First-principles data

- Cu3AgO4 [Fmmm]: DFT-r2SCAN average volume per atom 11.7 A^3/atom
- orthorhombic Ir1 Pt1 Si2 [#26]: vdW-DF-C09 average volume per atom 14.7 A^3/atom
- trigonal Co1 Ru7 W2 [#156]: DFT-HSE06 (remark: doubtful) average volume per atom 13.7 A^3/atom
- monoclinic In1 Nb1 S3 [#11]: DFT (LDA) average volume per atom 18.9 A^3/atom
- orthorhombic titanium monosilicide [#65]: DFT-r2SCAN average volume per atom 14.4 A^3/atom
- Ta2NbN3 [P-6], -1.5% biaxial strain in the (0001) plane: DFT-r2SCAN average volume per atom 11.2 A^3/atom
- tetragonal Pt5 Sb1 Sc1 [#123], uniaxial strain ∥ [100]: +3.6%: OFR2 average volume per atom 17.3 A^3/atom
- tetragonal O1 Ti2 Zr2 [#123], (110) in-plane biaxial strain of +1.6%: MACE-MPA-0 (machine-learned potential) average volume per atom 17.0 A^3/atom
- MgTaRuCu [P4222]: PET-OMAD-S (machine-learned potential) average volume per atom 15.0 A^3/atom
- Mo7Ru [Im-3m]: HISS average volume per atom 15.1 A^3/atom
- tetragonal Al1 Ir1 Rh1 Zn1 [#93]: DFT-PBEsol average volume per atom 13.2 A^3/atom
- hcp niobium metal: PET-OMat-S (machine-learned potential) average volume per atom 18.9 A^3/atom [observed: Nb (Im-3m): volume = 17.98 Å³/atom (diffraction)]
- Ba3Zn2Pb2Ge2 [Cm]: DFT-HSE06 average volume per atom 31.3 A^3/atom
- cubic Ba2 Cu1 S6 U1 [#225]: DFT-r2SCAN average volume per atom 24.1 A^3/atom
- monoclinic Ag3 Sn5 [#8]: HISS average volume per atom 24.0 A^3/atom
- monoclinic Cd4 Hg1 Se5 Te1 Zn1 [#8], uniaxial strain ∥ [001]: +3%: DFT-r2SCAN average volume per atom 29.1 A^3/atom
- AgCuHgGeS4 [I-4]: DFT-HSE06 average volume per atom 21.7 A^3/atom
- tetragonal Cu1 Mn2 Ni5 [#139]: DFT-PBEsol average volume per atom 10.9 A^3/atom
- L12 Pd3Sn [Pm-3m], -1% biaxial strain in the (001) plane: DFT (LDA) average volume per atom 15.2 A^3/atom [observed: unstrained Pd3Sn (Pm-3m): volume = 15.71 Å³/atom (diffraction)]
- Nb3Pd4Si4 [Immm]: DFT-HSE06 average volume per atom 15.1 A^3/atom
- tetragonal Ca6 O2 Si1 Sn1 [#123], (110) in-plane biaxial strain of +1.2%: PBEsol+D3 average volume per atom 21.0 A^3/atom
- tetragonal Ba1 Ir1 P2 Rh1 [#119]: DFT-PBEsol average volume per atom 19.3 A^3/atom
- Ba2TlSbO6 [P4/mmm], P4/mmm order with 67% unlike pairs: DFT-PBEsol average volume per atom 14.9 A^3/atom
- Mg4Sn3 [Immm], at 0.5 GPa: PET-OMat-S (machine-learned potential) average volume per atom 23.5 A^3/atom
- monoclinic silver tetrachloroaurate [#12], uniaxial strain ∥ [001]: +3%: PET-OMAD-S+D3(BJ) (machine-learned potential) average volume per atom 24.0 A^3/atom [observed: unstrained AgAuCl4 (C2/c): volume = 24.88 Å³/atom (diffraction)]
- orthorhombic S1 Te2 [#42]: rev-vdW-DF2 average volume per atom 30.5 A^3/atom
- V3CoNi3Si5 [R3m]: DFT-PBEsol average volume per atom 13.2 A^3/atom
- orthorhombic Co3 Ni1 Si4 Y2 [#21]: PET-OMat-S (machine-learned potential) average volume per atom 14.7 A^3/atom
- rhombohedral Ga1 In6 N7 [#146], uniaxial strain ∥ [11̄00]: +1.2%: DFT-PBEsol average volume per atom 14.9 A^3/atom
- triclinic Bi4 Ca1 Cs4 Mg2 Sr1 [#1]: SevenNet-0 (machine-learned potential) (remark: doubtful: it relaxed to a cell whose proportions differ from the given one's by over 8%) average volume per atom 44.5 A^3/atom
- tetragonal Cr7 V1 [#139]: DFT-HSE06 average volume per atom 11.3 A^3/atom
- monoclinic Al2 Se4 Te1 [#12]: HSE06+D3 average volume per atom 27.1 A^3/atom